Simulation summary

With GGA-PBE, we obtain for germanium-IV (-1.5% biaxial strain in the (110) plane) an electronic density of states near the Fermi level (within about 0.2 eV) of 0.204 states/eV per atom, an E_strain of 3.862 meV/atom and an average of the two in-plane principal stresses (tension taken as positive) of -1.842 GPa.
Calculations on ordered In₀.₂₅Sc₀.₇₅N (P4/mmm) with GGA-PBEsol yield a computed VBM–CBM gap of 0.29 eV.
With GGA-PBEsol, we obtain for RbLaAu4O8 (I-4) a V/N of 14.3 Å³ per atom.
Calculations on a 2D form of GeBiSbS₄ (+3.2% biaxial strain in its plane) with DFT-LDA yield a computed VBM–CBM gap of 0.00 eV.
With GGA-PBE, we obtain for SrCeO3 (P3m1) (-3% biaxial strain in the (0001) plane) a lowest zone-center optical phonon frequency (negative if imaginary) of 107.5 1/cm, a mean clamped-ion dielectric constant of 5.606, a polarization-averaged long-wavelength refractive index of 2.368 and an extraordinary minus ordinary refractive index of -0.202.
With r²SCAN, we obtain for AlAgMo₃Nb₃ (Pmm2) a computed VBM–CBM gap of 0.00 eV.
With GGA-PBEsol, we obtain for silver tantalate (AgTaO₃) (R-3c) (+1.5% uniaxial strain along [0001]) an average Poisson strain of -0.534 %.
Calculations on KLaTi2O6 (Pmm2) with DFT-LDA (remark: doubtful: it includes the strain energy of another functional's geometry) yield a ΔHf of -3.43 eV/atom.
With r²SCAN, we obtain for Ti₂ZrHfO₈ (P2) (+1% uniaxial strain along [010]) a reciprocal of the direction-averaged inverse hole effective mass of 1.643 m_0.
Calculations on In2Al2AsPSb2 (Pmm2) (-1.5% uniaxial strain along [100]) with GGA-PBE yield a distance from In to its farthest first-shell neighbor of 2.800 angstrom and an average Poisson strain of 0.414 %.
With rSCAN, we obtain for titanium dioxide (TiO₂) (P4₂nm) a reciprocal of the direction-averaged inverse hole effective mass of 2.853 m_0. Experiment gives TiO2 (anatase, I41/amd) a hole mass of 0.8 m_e (298 K).
Calculations on AuSn2Sb2 (C222) with r²SCAN+D3(BJ) yield a V/N of 25.8 Å³ per atom.
With GGA-PBE, we obtain for zincblende aluminum arsenide (F-43m) (-1.6% biaxial strain in the (110) plane) (remark: doubtful: the result may have an error that comes from the set-up or the analysis) a me* of 0.33 m_0. Measurements on unstrained AlAs (F-43m) find an electron mass of 0.71 m_e (density-of-states, X minimum).
With rev-vdW-DF2, we obtain for CdI2-type iron(II) bromide a unit-cell edge length a of 3.674 angstrom, a length of lattice vector c of 6.214 angstrom, a ρ of 4.930 g/cm^3 and a mean distance to the closest neighbouring atom of 2.602 angstrom. Experiment gives it a = 3.776 Å (CdI2-type) and a density of 4.636 g/cm³ (C6).
With r²SCAN, we obtain for Cs4Au6S5 (P31m) (+1.5% uniaxial strain along [0001]) (remark: without LO-TO splitting) a highest Γ-point phonon frequency of 350 1/cm.
Calculations on Cu₂Ru (Fm-3m) with r²SCAN yield a ΔHf of 0.86 eV/atom.
With PET-OMat-S+D3(BJ) (machine-learned potential), we obtain for cubic hafnium oxide (Fm-3m) a structural energy difference relative to the P21/c form of 71.89 meV/atom.
With GGA-PBEsol, we obtain for Cr3Fe3Ge2 (Amm2) (+1.5% shear strain between [100] and [010]) an electronic density of states near the Fermi level (within about 0.2 eV) of 0.919 states/eV per atom, an electron spin polarization in an energy window around EF of 1.06 %, a max. atomic spin moment ms of 1.944 Bohr magnetons, an E_strain of 0.510 meV/atom and a σ_shear of 0.924 GPa.
With r²SCAN, we obtain for TaZrCSi (R3m) a V/N of 15.0 Å³ per atom.
Calculations on CuMgO₂ (P-6m2) with GGA-PBEsol yield a lowest zone-center optical phonon frequency (negative if imaginary) of 214.4 1/cm.
With GGA-PBEsol, we obtain for Gd2AuSn4 (P-4m2) a V/N of 25.5 Å³ per atom.
Calculations on Mg2GeO4 (P-3m1) with MACE-MPA-0 (machine-learned potential) yield a Voigt–Reuss–Hill shear modulus of 57.10 GPa, a Hill-averaged Young's modulus of 145.6 GPa, a second-order elastic constant C11 of 159.9 GPa, a second-order elastic constant C12 of 72.62 GPa, a second-order elastic constant C13 of 56.80 GPa and a second-order elastic constant C33 of 308.1 GPa. As measured, Mg2GeO4 (spinel, Fd-3m) has a shear modulus of 110 GPa (single crystal, 298 K).
With GGA-PBEsol, we obtain for Hf3ZrN2 (Cc) (remark: doubtful: it includes the strain energy of another functional's geometry) an energy difference ΔE with respect to the Amm2 ordered configuration of -0.132 meV/atom.
With SevenNet-0 (machine-learned potential), we obtain for ordered In₀.₂₅Ga₀.₇₅As (Amm2) (+3% biaxial strain in the (001) plane) (remark: without LO-TO splitting) a highest Γ-point phonon frequency of 212 1/cm.
Calculations on a 2D form of Cd₂AsBr (+2.4% uniaxial strain in its plane, at right angles to a shortest lattice vector) with GGA-PBE (remark: doubtful: the k-mesh, or the interpolation on it, may be too coarse) yield a d_min(Br–first shell) of 2.874 angstrom and a lateral strain ε_lat (in-plane) of -1.528 %.
Calculations on ordered Ga₀.₅Al₀.₅As (P3m1) with GGA-PBEsol yield a lowest zone-center optical phonon frequency (negative if imaginary) of 59.95 1/cm.
With r²SCAN, we obtain for barium calcium tantalate (Ba₃CaTa₂O₉) (P6₃/mmc) a reciprocal of the direction-averaged inverse hole effective mass of 2.804 m_0.
With PBE+D3(BJ), we obtain for lithium hexafluorostannate (Li₂SnF₆) (P-31m) a V/N of 10.9 Å³ per atom.
Calculations on AgLiSiO₃ (Pmm2) with MACE-MPA-0 (machine-learned potential) (remark: without LO-TO splitting) yield a highest Γ-point phonon frequency of 1068 1/cm.
Calculations on Fe₂Mn (Fmmm) (+3% shear strain between [001] and [100]) with LAK yield a total magnetic moment per atom of 2.83 μB per atom.
Calculations on Ru₂SrBaO₆ (P4/mmm) with r²SCAN+rVV10 yield a total magnetic moment per atom of 0.42 μB per atom.
Calculations on HgBaS₂ (R-3m) with SevenNet-l3i5 (machine-learned potential) (remark: without LO-TO splitting) yield a highest Γ-point phonon frequency of 337 1/cm.